DFT results

monoclinic GeSi2C3 [#12]; PET-OMAD-S (machine-learned potential); volume 11.6 Å³ per atom
monoclinic Ta3WSi2 [#5]; SevenNet-l3i5 (machine-learned potential); volume 15.8 Å³ per atom
tetragonal ordered In0.5Al0.5P0.5Sb0.5 [#115], ε_[100] = -3%, uniaxial; WC; lowest optical phonon at the zone centre (negative if imaginary) 41.94 cm⁻¹
CuPt-type GaAs0.5Sb0.5; PBEsol (remark: doubtful); density of states within about 0.2 eV of the Fermi level 0.025 states/eV per atom
rhombohedral RbLaS2 [#166], ε_[0001] = -1.6%, uniaxial; PBEsol; lowest optical phonon at the zone centre (negative if imaginary) 72.22 cm⁻¹; mean electronic relative permittivity 4.854; long-wavelength refractive index (mean over directions) 2.203; birefringence (extraordinary less ordinary index) -0.280
MnPS3 [C2/m], -1.6% biaxial strain in the (001) plane; rev-vdW-DF2; largest spin moment on one atom 4.126 μB; energy relative to the unstrained cell 4.572 meV/atom; mean in-plane stress, positive in tension -2.239 GPa [expt.: unstrained MnPS3 (monoclinic layered, antiferromagnetic, C2/m): ordered moment = 4.43 μB (for Mn, neutron powder diffraction)]
lime (CaO), at 3 GPa; HSE06@PBE; calculated band gap 5.61 eV [expt.: CaO (Fm-3m) at ambient pressure: band gap = 6.9 eV (direct, optical)]
monoclinic ZrWMo2N4 [#10], +1% biaxial strain parallel to (010); PBE; density of states within about 0.2 eV of the Fermi level 0.471 states/eV per atom; energy relative to the unstrained cell 4.366 meV/atom; mean in-plane stress, positive in tension 6.349 GPa
γ-TiCu [#129], -0.75% biaxial strain parallel to (110); PET-OMat-S (machine-learned potential); energy relative to the unstrained cell 1.259 meV/atom; mean in-plane stress, positive in tension -1.884 GPa
tetragonal LaLuAl2O6 [#121]; PBE+D3(BJ); calculated band gap 3.87 eV
monoclinic ordered W0.5Mo0.5SSe [#6], ε_[100] = +3%, uniaxial; PBE+D3(BJ); static permittivity 13.8
rhombohedral ordered In0.5Ga0.5AlO3 [#146], R3 ordered phase, 62% dissimilar pairs; r²SCAN; density 5.702 g/cm³; mean distance to the nearest neighbour 1.911 Å; lattice constant a 5.007 Å; lattice constant c 26.92 Å